Simulation summary

Task: estimate the r2SCAN meta-GGA result for SnTi3S8 [P-4] (remark: doubtful).
Answer: hole mass (harmonic mean over directions) 1.793 m_e

Task: estimate the PBE+D3(BJ) result for wurtzite ZnS [P63mc].
Answer: volume 19.4 Å³/atom
Measurements on it find a volume of 19.81 Å³/atom (diffraction).